PBE0@PBE gives Sn$_4$S$_2$SeTe (space group Pm) a computed band gap of 1.42 eV.
PBE0@PBE gives Pb$_2$SnSe$_2$Te (space group I4mm) a computed band gap of 0.58 eV.
When Zr0.5Ti0.5O2 (alloy, Pbcn) is measured, the band gap is 3.65 eV (diffuse reflectance at room temperature). GGA-PBE predicts that ordered Zr$_{0.5}$Ti$_{0.5}$O$_2$ (space group I-4m2) has a computed band gap of 2.27 eV.
HSE06@PBE predicts that Cs$_2$MgH$_2$F$_2$ (space group I4/mmm) has a computed band gap of 4.95 eV.
Measurements on MgTiO3 (R-3) find a band gap of 3.7 eV (298 K). HSEsol gives MgTiO3 (space group P4mm) a computed band gap of 4.64 eV.
As measured, Nb2O5 (phase not stated) has a band gap of 3.4 eV (n-type). LDA predicts that R-niobia has a computed band gap of 1.79 eV.
GGA-PBEsol gives Pb$_6$SSe$_3$Te$_2$ (space group P3m1) a computed band gap of 0.31 eV.
HSE06@PBE gives GaAl7N8 (space group P4/mmm) a computed band gap of 4.09 eV.
GW (G0W0@PBE) gives InAlPSb (space group Pmm2) a computed band gap of 0.73 eV.
When unstrained LaTiO3 (Pnma) is measured, the band gap is 0.1 eV (300 K, optical conductivity). r2SCAN+rVV10 gives cubic lanthanum titanium trioxide (+2.4% biaxial strain in the (001) plane, other dimensions held) a computed band gap of 0.00 eV.
Experimentally, GaN (P63mc) has a band gap of 3.4 eV (bulk). GW (G0W0@PBE) gives wurtzite gallium(III) nitride (space group P6$_3$mc) a computed band gap of 2.54 eV.
HSE06@PBE predicts that ZnGeO$_2$ (space group Cmc2$_1$) has a computed band gap of 2.52 eV.
PBEsol+D3 predicts that MgCd$_2$Te$_3$ (space group P3m1) (-1% biaxial strain in the (0001) plane) has a computed band gap of 1.05 eV.
rSCAN predicts that KNaSbNbO$_6$ (space group Pmmm) has a computed band gap of 1.80 eV.
HSE06@PBE predicts that PbSiC$_2$ (space group P6$_3$mc) has a computed band gap of 1.49 eV.
GW (G0W0@PBE) predicts that SrPbZrTiO$_6$ (space group Pmm2) (+3% uniaxial strain along [001]) has a computed band gap of 4.24 eV.
HSE06@PBE predicts that ZnSnO$_2$ (space group P4mm) has a computed band gap of 2.17 eV.
HSE06@PBE gives MgZnF4 (space group Cmmm) (-1.5% biaxial strain in the (001) plane) a computed band gap of 7.66 eV.
GFN1-xTB (tight binding) gives GeSi$_5$ (space group C2/m) (+2% uniaxial strain along [010], other dimensions held) a computed band gap of 0.43 eV.
Measurements on unstrained Si (cubic, Fd-3m) find a band gap of 1.11 eV. LDA gives elemental silicon (space group Pm-3m) (+2% biaxial strain in the (111) plane, other dimensions held) a computed band gap of 0.00 eV.
GGA-PBEsol predicts that disilicon dinitride oxide (space group Cmc2$_1$) (+1% biaxial strain in the (001) plane) has a computed band gap of 4.80 eV.
In experiments on MgCl2 (R-3m), the band gap is 7.5 eV (estimated from Cl K X-ray emission and absorption spectra). LDA gives magnesium dichloride (space group Pmma) a computed band gap of 4.02 eV.
GGA-PBE predicts that TiMo2SnS8 (space group C2/m) (+0.8% biaxial strain in the (001) plane) has a computed band gap of 0.00 eV.
HSE06 predicts that Hg3STe2 (space group P3m1) (+0.75% uniaxial strain along [0001]) has a computed band gap of 0.00 eV.